| Crystal | Space group | System | Theory | Calculated band gap Eg [eV] | observed |
|---|---|---|---|---|---|
| InAlP2 | P3m1 | +1% biaxial strain in the (11-20) plane | PBE+D3(BJ) | 1.38 | Al0.5In0.5P (alloy, F-43m): smallest direct gap 2.69 eV (film, 5 K) |
| tetragonal SnPb3Se3Te | P4mm | - | rev-vdW-DF2 | 0.00 | - |
| schuetteite (Hg3SO6) | P3121 | (0001)-plane biaxial strain: -1.2% | rev-vdW-DF2 | 0.65 | - |
| Al4TeSeS2 | - | 2D form | LDA | 1.30 | - |
| InS | C2/m | +3% biaxial strain in the (010) plane | r²SCAN | 0.97 | unstrained InS (orthorhombic, Pnnm): band gap 1.9 eV |
| trigonal W2MoReSe8 | P3m1 | uniaxial [1-100] strain of +1% | PBE+D3(BJ) | 0.00 | - |
| orthorhombic GeSe | - | - | GW (G₀W₀@PBEsol) | 0.98 | band gap 1.0 eV (single crystal, optical absorption) |
| cubic PbZrO3 | Pm-3m | - | optB88-vdW | 2.39 | - |